DFT results

We ran r²SCAN+rVV10 on CdTe (Pnma) and found that its V/N is 33 Å³ per atom. When CdTe (F-43m) is measured, the volume is 34.01 Å³/atom (diffraction).